Simulation summary

crystal & symmetry & system & theory & V/N [Å³ per atom] & observed \\
\hline
TaMo2Cu2Al6 & Cm & -0.8% biaxial strain in the (001) plane & PET-OMat-S (machine-learned potential) & 14.9 & - \\
AlBNP & P3m1, trigonal & (0001) in-plane biaxial strain of -2% & LDA & 10.8 & - \\
F6LiNiRh & P4_2nm, tetragonal & - & PBE+U & 11.4 & - \\
NbW & Cmmm, orthorhombic & - & PBE & 16.9 & - \\
ordered Mg0.5Zn0.5Li3 & P4/mmm, tetragonal & - & r²SCAN & 17.9 & - \\
BaCaHfO6Zr & Pm, monoclinic & - & PBEsol & 13.9 & - \\
AuO6ScSn2 & Pmm2, orthorhombic & at 2.5 GPa & PBEsol & 13.1 & - \\
CdHgSeTe & R3m, rhombohedral & at 3 GPa & RPBE & 32.1 & - \\
Ge2Sc2Te5 & P-3m1, trigonal & (10-10) in-plane biaxial strain of +0.8% & rev-vdW-DF2 & 28.9 & - \\
beta-O8P2Pb3 & R-3m, rhombohedral & - & MACE-MPA-0 (machine-learned potential) & 14.3 & O8P2Pb3 (C2/c): volume = 13.90 Å³/atom (298 K, diffraction) \\
AsGa4N3 & P3m1, trigonal & uniaxial strain ∥ [1-100]: -1.5% & PET-MAD-S 1.6 (machine-learned potential) & 13.6 & - \\
Ti2SnO6 & C222 & - & rigid-ion Morse (force field) & 20.7 & - \\
CdO6Sn2Zn & R3, rhombohedral & R3 ordering, 46% unlike pairs & PBE & 12.7 & - \\
GeO4Zr & Cmmm, orthorhombic & - & PBE+U & 11.5 & GeO4Zr (I41/a): volume = 10.41 Å³/atom (diffraction) \\
In2Se4Zn & Fd-3m, cubic & - & PBE & 25.8 & In2Se4Zn (I-4): volume = 26.60 Å³/atom (diffraction) \\
K2TaNbO6 & R3m & -0.75% biaxial strain in the (0001) plane & LDA & 12.2 & - \\
sulphotsumoite (Bi3STe2) & - & (0001) in-plane biaxial strain of -0.8% & PBE+D3(BJ) & 31.0 & - \\
Cs2LiO4V & Cmc2_1, orthorhombic & (001) in-plane biaxial strain of +2% & PBE & 20.5 & unstrained Cs2LiO4V (Cmc21): volume = 19.02 Å³/atom (diffraction) \\
CuN2TlZr & P-4m2, tetragonal & - & PBEsol & 17.6 & - \\
Mo2NbSe4 & C2/m, monoclinic & uniaxial strain ∥ [001]: +1% & PBEsol & 18.3 & - \\
AlGa2O6Sc & R3, rhombohedral & R3 ordering, 54% unlike pairs & SevenNet-l3i5 (machine-learned potential) & 10.2 & - \\
EuN2Sn & P3m1, trigonal & - & SevenNet-l3i5 (machine-learned potential) & 18.4 & - \\
HfO6Pb2Sn & P4/mmm, tetragonal & at 5 GPa & PBEsol & 13.3 & - \\
Cd2AsI & R3m & - & PBE & 36.5 & - \\